{"compound": "BaVF₆", "space_group": "R3̄m", "method": "WC", "heat of formation [eV per atom]": -3.43}
{"compound": "TaNi", "space_group": "P4/nmm", "method": "PBEsol", "V/N [Å^3/atom]": 14.1}
{"compound": "Sr₂GaO₃H", "space_group": "I4mm", "method": "MACE-MPA-0 (machine-learned potential)", "K0 [GPa]": 83}
{"compound": "MgCdZn₂O₄", "space_group": "R3m", "method": "r2SCAN", "min. optical phonon freq. at Γ (imag. as negative) [cm-1]": 41.30, "average κL at 300 K [W/(m·K)]": 14.80, "κL (⊥ c, 300 K) [W/(m·K)]": 19.08, "isotropic average of the lattice thermal conductivity tensor at 300 K in the absence of isotopic disorder [W/(m·K)]": 15.80}
{"compound": "Ba4AsP11", "space_group": "P1", "method": "PBEsol", "ε∞ (isotropic average)": 11.13, "polarization-averaged long-wavelength refractive index": 3.336}
{"compound": "KCP", "space_group": "Cc", "method": "r2SCAN", "V/N [Å^3/atom]": 30.5}
{"compound": "MnCdCl₂", "space_group": "C2/m", "method": "PBEsol", "total magnetic moment per atom [μB per atom]": 0.00}
{"compound": "Sn₇C", "space_group": "P4̄3m", "method": "LDA", "V/N [Å^3/atom]": 27.8}
{"compound": "Ba₂Bi₂O₂S₃", "space_group": "C2/m", "method": "r2SCAN", "calculated band gap Eg [eV]": 1.93}
{"compound": "InGaBi2S2", "space_group": "Cm", "method": "r²SCAN+D3(BJ)", "me* [mₑ]": 0.18}
{"compound": "InGa2AlP4", "space_group": "I-4", "method": "HSE06", "remark": "without LO-TO splitting", "top zone-centre optical mode [cm-1]": 426}
{"compound": "Janus SnSSe", "system": "+1% [112̄0] uniaxial strain", "measured": "SnSSe (alloy, P-3m1): band gap 1.59 eV (nanostructure, diffuse reflectance)", "method": "DD-r²SCANH", "calculated band gap Eg [eV]": 1.72}